First-principles data

We ran r2SCANh on Ag2CdGeS2Se2 [Fmm2] and found that its theoretical smallest direct gap is 1.090 eV.
We ran DD-r2SCANH on SnGeO<sub>4</sub> [I-4m2] and found that its theoretical smallest direct gap is 5.119 eV.
When CdZn5SSe5 [Cm] (+2.4% shear strain between [001] and [010]) is calculated with HSE06, the theoretical smallest direct gap is 2.370 eV.
When Cs<sub>2</sub>AuCl [Cmcm] (under biaxial strain of +1.2% in the (001) plane) is calculated with HSE06, the theoretical smallest direct gap is 0.963 eV, the energy relative to the unstrained cell is 0.739 meV/atom and the mean in-plane stress, positive in tension is 0.222 GPa.
We ran GLLB-SC on NaAlSe<sub>2</sub> [C2/c] ((001) plane strained biaxially by +1.6%, remaining dimensions unchanged) and found that its theoretical smallest direct gap is 4.999 eV.
We ran LDA on Sr<sub>2</sub>P<sub>2</sub>O<sub>7</sub> [C2/m] ([001]–[010] shear strain: +1.12%) and found that its theoretical smallest direct gap is 4.982 eV.
When PbCdSTe [R3m] is calculated with BEEF-vdW, the theoretical smallest direct gap is 1.261 eV.
We ran DD-r2SCANH on GaAl4N5 [I4/m] (+1% uniaxial strain along [001]) and found that its theoretical smallest direct gap is 5.854 eV.
We ran B3LYP on Cs<sub>2</sub>Al<sub>2</sub>As<sub>2</sub>S [C2/m] (under 4 GPa pressure) and found that its theoretical smallest direct gap is 3.005 eV.
When Na<sub>2</sub>HgSiS<sub>4</sub> [I-42m] is calculated with HISS, the theoretical smallest direct gap is 3.428 eV.
We ran LAK on BiCuO2 [P63/mmc] and found that its theoretical smallest direct gap is 1.688 eV.
When Ba<sub>4</sub>SrAu<sub>2</sub>S<sub>7</sub>O [Cm] (under biaxial strain of -1.5% in the (100) plane) is calculated with PBEsol, the theoretical smallest direct gap is 0.239 eV.
We ran HSE06 on Ga<sub>2</sub>AlBAs<sub>4</sub> [P3m1] and found that its theoretical smallest direct gap is 0.577 eV, its hole mass (harmonic mean over directions) is 0.194 m_e, its shear modulus (Hill average) is 51.88 GPa, its Young's modulus (Hill average) is 128.4 GPa, its elastic constant C11 is 149.4 GPa and its elastic constant C12 is 46.64 GPa.
We ran HSE12s on SnGe<sub>4</sub>Si [Imm2] and found that its theoretical smallest direct gap is 0.602 eV.
We ran HSE06 on ZrO<sub>2</sub> [Pnma] and found that its theoretical smallest direct gap is 5.822 eV. As measured, ZrO2 (monoclinic, P21/c) has a smallest direct gap of 5.3 eV (electron energy loss spectroscopy).
We ran DD-PBE0 on Cs2SrGe2Se2S2 [C2/m] and found that its theoretical smallest direct gap is 1.722 eV.
We ran r2SCAN on half-Heusler VFeSb (+1.5% [001] uniaxial strain) and found that its theoretical smallest direct gap is 1.181 eV.
We ran LDA on CaTl2I4 [C2/m] (remark: doubtful: the cell's symmetry or starting geometry may have kept it from a lower structure) and found that its theoretical smallest direct gap is 2.582 eV.
When CaPbSSe [R3m] is calculated with LDA, the theoretical smallest direct gap is 1.347 eV.
When Pb3Zn2Se5 [R3m] (+2% biaxial strain in the (0001) plane) is calculated with HSE06, the theoretical smallest direct gap is 1.261 eV.
When cubic Mg<sub>2</sub>Ge is calculated with PBEsol (remark: doubtful: the gap is so narrow that the bands may be crossed or inverted), the theoretical smallest direct gap is 1.048 eV. In experiments on it, the smallest direct gap is 1.64 eV.
When NaLi<sub>2</sub>AgI<sub>4</sub> [I-42m] is calculated with optB88-vdW, the theoretical smallest direct gap is 3.028 eV.
We ran r2SCANh on barium hexafluorostannate [R3̄m] and found that its theoretical smallest direct gap is 7.160 eV.
When Ba<sub>6</sub>Se<sub>3</sub>TeS<sub>2</sub> [C2/m] (under biaxial strain of -3% in the (001) plane) is calculated with HSE06, the theoretical smallest direct gap is 2.521 eV.
When SiS<sub>2</sub> [P3<sub>2</sub>21] (under 3 GPa pressure) is calculated with HSE06, the theoretical smallest direct gap is 3.474 eV.
When Sc<sub>2</sub>GaN<sub>3</sub> [C2/c] is calculated with LDA, the theoretical smallest direct gap is 1.382 eV.
When KNaYScSe<sub>4</sub> [P2/m] is calculated with HSE06, the theoretical smallest direct gap is 2.520 eV.
When TiZrS<sub>3</sub>Se [Cm] (fixed HfZrS<sub>3</sub>Se cell) is calculated with PBEsol+SOC, the theoretical smallest direct gap is 0.410 eV.
When RbBa<sub>2</sub>TlI<sub>6</sub> [R3] is calculated with HSE06, the theoretical smallest direct gap is 4.801 eV.
When 6H-SiC [P6<sub>3</sub>mc] (under biaxial strain of -1% in the (10-10) plane) is calculated with HSE06, the theoretical smallest direct gap is 4.122 eV. Measurements on unstrained SiC (3C, F-43m) find a smallest direct gap of 6.0 eV (298 K).
We ran HSE06 on YGaAl3N5 [Imm2] (+1.5% biaxial strain in the (100) plane, other dimensions held) and found that its theoretical smallest direct gap is 3.216 eV.
When Pb<sub>5</sub>SeTe<sub>4</sub> [C2/m] (under biaxial strain of +2% in the (010) plane) is calculated with PBEsol, the theoretical smallest direct gap is 0.568 eV.